Calculated properties

Calculations on HfTi10Pt2B18 (Cmmm) with a learned potential, on a structure that the potential relaxed and DFT didn't yield a V_MLIP (MLIP-relaxed geometry, not DFT-relaxed) of 9.50 Å³ per atom, a MLIP formation energy (MLIP-relaxed structure, no DFT relaxation) of -1.021 eV/atom and a ML-potential decomposition energy (negative if stable, structure relaxed by the potential and not by DFT) of 28 meV per atom. With a learned potential, on a structure that the potential relaxed and DFT didn't, we obtain for Zr2CSe2 (No. 164) a V_MLIP (MLIP-relaxed geometry, not DFT-relaxed) of 19.18 Å³ per atom, a MLIP formation energy (MLIP-relaxed structure, no DFT relaxation) of -1.211 eV/atom and a ML-potential decomposition energy (negative if stable, structure relaxed by the potential and not by DFT) of 156 meV per atom. Calculations on CsCu6Sn3 (No. 166) with a learned potential, on a structure that the potential relaxed and DFT didn't yield a V_MLIP (MLIP-relaxed geometry, not DFT-relaxed) of 20.01 Å³ per atom, a MLIP formation energy (MLIP-relaxed structure, no DFT relaxation) of -0.043 eV/atom and a ML-potential decomposition energy (negative if stable, structure relaxed by the potential and not by DFT) of 81 meV per atom. With a learned potential, on a structure that the potential relaxed and DFT didn't, we obtain for Ca3La2Ni6 (No. 166) a V_MLIP (MLIP-relaxed geometry, not DFT-relaxed) of 23.49 Å³ per atom, a MLIP formation energy (MLIP-relaxed structure, no DFT relaxation) of -0.187 eV/atom and a ML-potential decomposition energy (negative if stable, structure relaxed by the potential and not by DFT) of 36 meV per atom. With a learned potential, on a structure that the potential relaxed and DFT didn't, we obtain for CoSi4 (P4/mmm) a V_MLIP (MLIP-relaxed geometry, not DFT-relaxed) of 14.01 Å³ per atom, a MLIP formation energy (MLIP-relaxed structure, no DFT relaxation) of -0.097 eV/atom and a ML-potential decomposition energy (negative if stable, structure relaxed by the potential and not by DFT) of 138 meV per atom. With a learned potential, on a structure that the potential relaxed and DFT didn't, we obtain for Sc2V2C3 (C2/m) a V_MLIP (MLIP-relaxed geometry, not DFT-relaxed) of 12.20 Å³ per atom, a MLIP formation energy (MLIP-relaxed structure, no DFT relaxation) of -0.567 eV/atom and a ML-potential decomposition energy (negative if stable, structure relaxed by the potential and not by DFT) of 45 meV per atom. With a learned potential, on a structure that the potential relaxed and DFT didn't, we obtain for Lu3NSe3 (Pnma) a V_MLIP (MLIP-relaxed geometry, not DFT-relaxed) of 21.55 Å³ per atom, a MLIP formation energy (MLIP-relaxed structure, no DFT relaxation) of -2.057 eV/atom and a ML-potential decomposition energy (negative if stable, structure relaxed by the potential and not by DFT) of 50 meV per atom. Calculations on Ta4W4SbS (P4mm) with a learned potential, on a structure that the potential relaxed and DFT didn't yield a V_MLIP (MLIP-relaxed geometry, not DFT-relaxed) of 17.12 Å³ per atom, a MLIP formation energy (MLIP-relaxed structure, no DFT relaxation) of -0.250 eV/atom and a ML-potential decomposition energy (negative if stable, structure relaxed by the potential and not by DFT) of 83 meV per atom. Calculations on Ca3La2Ge5 (No. 63) with a learned potential, on a structure that the potential relaxed and DFT didn't yield a V_MLIP (MLIP-relaxed geometry, not DFT-relaxed) of 25.28 Å³ per atom, a MLIP formation energy (MLIP-relaxed structure, no DFT relaxation) of -0.752 eV/atom and a ML-potential decomposition energy (negative if stable, structure relaxed by the potential and not by DFT) of 32 meV per atom. With a learned potential, on a structure that the potential relaxed and DFT didn't, we obtain for Sc4Hf4C9 (No. 10) a V_MLIP (MLIP-relaxed geometry, not DFT-relaxed) of 13.11 Å³ per atom, a MLIP formation energy (MLIP-relaxed structure, no DFT relaxation) of -0.697 eV/atom and a ML-potential decomposition energy (negative if stable, structure relaxed by the potential and not by DFT) of 114 meV per atom. Calculations on Ir2Be2Zn (No. 139) with a learned potential, on a structure that the potential relaxed and DFT didn't yield a V_MLIP (MLIP-relaxed geometry, not DFT-relaxed) of 11.72 Å³ per atom, a MLIP formation energy (MLIP-relaxed structure, no DFT relaxation) of -0.223 eV/atom and a ML-potential decomposition energy (negative if stable, structure relaxed by the potential and not by DFT) of 282 meV per atom. Calculations on RbClO4 (No. 216) with a learned potential, on a structure that the potential relaxed and DFT didn't yield a V_MLIP (MLIP-relaxed geometry, not DFT-relaxed) of 19.98 Å³ per atom, a MLIP formation energy (MLIP-relaxed structure, no DFT relaxation) of -0.669 eV/atom and a ML-potential decomposition energy (negative if stable, structure relaxed by the potential and not by DFT) of 120 meV per atom. Experiment gives RbClO4 (Pnma) a volume of 16.82 Å³/atom (diffraction) and a formation enthalpy of -103.87 kcal/mol (298 K). Calculations on BiAs3O6 (No. 18) with a learned potential, on a structure that the potential relaxed and DFT didn't yield a V_MLIP (MLIP-relaxed geometry, not DFT-relaxed) of 15.77 Å³ per atom, a MLIP formation energy (MLIP-relaxed structure, no DFT relaxation) of -1.286 eV/atom and a ML-potential decomposition energy (negative if stable, structure relaxed by the potential and not by DFT) of 77 meV per atom. Calculations on Sr3LaAl8 (No. 59) with a learned potential, on a structure that the potential relaxed and DFT didn't yield a V_MLIP (MLIP-relaxed geometry, not DFT-relaxed) of 26.12 Å³ per atom, a MLIP formation energy (MLIP-relaxed structure, no DFT relaxation) of -0.312 eV/atom and a ML-potential decomposition energy (negative if stable, structure relaxed by the potential and not by DFT) of 53 meV per atom. With a learned potential, on a structure that the potential relaxed and DFT didn't, we obtain for V2CS2 (No. 164) a V_MLIP (MLIP-relaxed geometry, not DFT-relaxed) of 13.38 Å³ per atom, a MLIP formation energy (MLIP-relaxed structure, no DFT relaxation) of -0.795 eV/atom and a ML-potential decomposition energy (negative if stable, structure relaxed by the potential and not by DFT) of 126 meV per atom. With a learned potential, on a structure that the potential relaxed and DFT didn't, we obtain for LuHf24Si7O63F (No. 8) a V_MLIP (MLIP-relaxed geometry, not DFT-relaxed) of 10.58 Å³ per atom, a MLIP formation energy (MLIP-relaxed structure, no DFT relaxation) of -3.710 eV/atom and a ML-potential decomposition energy (negative if stable, structure relaxed by the potential and not by DFT) of 69 meV per atom. Calculations on Ba2Nd2Ag2H (No. 82) with a learned potential, on a structure that the potential relaxed and DFT didn't yield a V_MLIP (MLIP-relaxed geometry, not DFT-relaxed) of 29.29 Å³ per atom, a MLIP formation energy (MLIP-relaxed structure, no DFT relaxation) of -0.204 eV/atom and a ML-potential decomposition energy (negative if stable, structure relaxed by the potential and not by DFT) of 76 meV per atom. With a learned potential, on a structure that the potential relaxed and DFT didn't, we obtain for La3Al3V2O12 (Ia-3d) a V_MLIP (MLIP-relaxed geometry, not DFT-relaxed) of 12.27 Å³ per atom, a MLIP formation energy (MLIP-relaxed structure, no DFT relaxation) of -3.414 eV/atom and a ML-potential decomposition energy (negative if stable, structure relaxed by the potential and not by DFT) of 46 meV per atom. With a learned potential, on a structure that the potential relaxed and DFT didn't, we obtain for ScTe3 (No. 164) a V_MLIP (MLIP-relaxed geometry, not DFT-relaxed) of 30.21 Å³ per atom, a MLIP formation energy (MLIP-relaxed structure, no DFT relaxation) of -0.765 eV/atom and a ML-potential decomposition energy (negative if stable, structure relaxed by the potential and not by DFT) of 118 meV per atom. Calculations on Mg6Ir16Si7 (No. 225) with a learned potential, on a structure that the potential relaxed and DFT didn't yield a V_MLIP (MLIP-relaxed geometry, not DFT-relaxed) of 14.10 Å³ per atom, a MLIP formation energy (MLIP-relaxed structure, no DFT relaxation) of -0.432 eV/atom and a ML-potential decomposition energy (negative if stable, structure relaxed by the potential and not by DFT) of 117 meV per atom. With a learned potential, on a structure that the potential relaxed and DFT didn't, we obtain for WPt14Ge (No. 10) a V_MLIP (MLIP-relaxed geometry, not DFT-relaxed) of 14.95 Å³ per atom, a MLIP formation energy (MLIP-relaxed structure, no DFT relaxation) of -0.086 eV/atom and a ML-potential decomposition energy (negative if stable, structure relaxed by the potential and not by DFT) of 99 meV per atom. Calculations on BeAl2SnN4 (No. 82) with a learned potential, on a structure that the potential relaxed and DFT didn't yield a V_MLIP (MLIP-relaxed geometry, not DFT-relaxed) of 10.68 Å³ per atom, a MLIP formation energy (MLIP-relaxed structure, no DFT relaxation) of -1.005 eV/atom and a ML-potential decomposition energy (negative if stable, structure relaxed by the potential and not by DFT) of 73 meV per atom. With a learned potential, on a structure that the potential relaxed and DFT didn't, we obtain for GeB2O4 (No. 8) a V_MLIP (MLIP-relaxed geometry, not DFT-relaxed) of 9.16 Å³ per atom, a MLIP formation energy (MLIP-relaxed structure, no DFT relaxation) of -2.175 eV/atom and a ML-potential decomposition energy (negative if stable, structure relaxed by the potential and not by DFT) of 174 meV per atom. Calculations on Sr2MgCl6 (No. 147) with a learned potential, on a structure that the potential relaxed and DFT didn't yield a V_MLIP (MLIP-relaxed geometry, not DFT-relaxed) of 23.16 Å³ per atom, a MLIP formation energy (MLIP-relaxed structure, no DFT relaxation) of -2.629 eV/atom and a ML-potential decomposition energy (negative if stable, structure relaxed by the potential and not by DFT) of 45 meV per atom.